Simulation summary

[LDA] YPtSb (F-43m, no. 216): lattice constant a = 6.480 Å [experiment: a = 6.532 Å (powder)]
[r²SCAN0] zinc-blende GaAs (F-43m): lattice constant a = 5.641 Å [experiment: a = 5.653 Å (cubic zinc blende, XRD peak at bulk reference position)]
[PBE0] BiCuOSe (P4/nmm, no. 129): lattice constant a = 3.916 Å, lattice constant c = 9.006 Å [experiment: a = 3.929, c = 8.929 Å (powder XRD)]
[LDA] HfAu3 (Pmmn): lattice constant a = 4.747 Å, lattice constant b = 5.955 Å, lattice constant c = 4.846 Å
[revTPSS] Cr3Si (Pm-3n): lattice constant a = 4.473 Å [experiment: a = 4.558 Å (cubic)]
[PBE] LiMgPO4 (Pnma, no. 62): lattice constant a = 10.258 Å, lattice constant b = 5.969 Å, lattice constant c = 4.735 Å [experiment: a = 10.147, b = 5.909, c = 4.692 Å (diffraction, on the paper's own axes)]
[vdW-DF2] Fe2(SeO3)3 (P63/m): lattice constant a = 8.094 Å, lattice constant c = 7.593 Å [experiment: a = 7.872, c = 7.326 Å (293 K, diffraction)]
[PBEsol] AlCl3 (C2/m, no. 12): lattice constant a = 5.934 Å, lattice constant b = 10.276 Å, lattice constant c = 6.621 Å, cell angle β = 106.49 degrees [experiment: a = 5.914, b = 10.234, c = 6.148 Å (diffraction structure refinement, on the paper's own axes)]
[PBEsol] Cu2MnIn (Fm-3m): lattice constant a = 6.089 Å [experiment: a = 6.187 Å (Cu2MnAl type)]
[MS2] Zn2In2S5 (R3m): lattice constant a = 3.869 Å, lattice constant c = 45.793 Å [experiment: a = 3.85, c = 46.27 Å (IIIa, 300 K)]
[LDA] Tm2CdS4 (Fd-3m, no. 227): lattice constant a = 10.898 Å [experiment: a = 11.1 Å (spinel)]
[SCAN] rock-salt ThN (Fm-3m): lattice constant a = 5.160 Å [experiment: a = 5.155 Å (B1 (NaCl))]
[revTPSS] B2 ScAl (Pm-3m): lattice constant a = 3.354 Å [experiment: a = 3.45 Å (CsCl type, 298 K)]
[BEEF-vdW] α-TeO2 (P41212, no. 92): lattice constant a = 5.019 Å, lattice constant c = 7.715 Å [experiment: a = 4.79 Å (α (paratellurite), single crystal)]
[PBEsol+U] fluorite-type TbO2, 4f in valence: lattice constant a = 5.265 Å [experiment: a = 5.22 Å (fluorite type)]
[HSE06+D3] NdAlO3 (R-3c, no. 167): lattice constant a = 5.281 Å, lattice constant c = 12.770 Å [experiment: a = 5.339, c = 12.999 Å (trigonal)]
[vdW-DF-cx] monazite-(Nd) (NdPO4): lattice constant a = 6.392 Å, lattice constant b = 6.963 Å, lattice constant c = 8.133 Å, cell angle β = 126.26 degrees [experiment: b = 6.95 Å (diffraction, on the paper's own axes)]
[r²SCAN+D3] zircon ErVO4: lattice constant a = 7.040 Å, lattice constant c = 6.222 Å [experiment: a = 7.06, c = 6.24 Å (ZrSiO4 type)]
[B3LYP] scheelite-type BaMoO4 (I41/a, no. 88): lattice constant a = 5.682 Å, lattice constant c = 12.956 Å [experiment: a = 5.572, c = 12.8 Å (tetragonal, ball-milled 5 h at 500 rpm, 24 nm crystallites, powder XRD)]
[vdW-DF2] hcp Os: lattice constant a = 2.822 Å, lattice constant c = 4.448 Å [experiment: a = 2.74, c = 4.33 Å (hexagonal)]
[OFR2] L21-Ni2TiAl: lattice constant a = 5.832 Å [experiment: a = 5.872 Å (Cu2MnAl type)]
[PBEsol] defect chalcopyrite HgGa2S4: lattice constant a = 5.512 Å, lattice constant c = 10.238 Å [experiment: a = 5.507, c = 10.23 Å (defect chalcopyrite, 298 K)]
[rVV10] orthorhombic Ru2Si3: lattice constant a = 11.227 Å, lattice constant b = 9.068 Å, lattice constant c = 5.610 Å [experiment: a = 10.991, b = 8.905, c = 5.495 Å (diffraction, on the paper's own axes)]
[revPBE] BaCuB2O5 (C2, no. 5): lattice constant a = 6.532 Å, lattice constant b = 9.331 Å, lattice constant c = 4.233 Å, cell angle β = 96.85 degrees [experiment: a = 6.485, b = 9.165, c = 3.971 Å (on the paper's own axes)]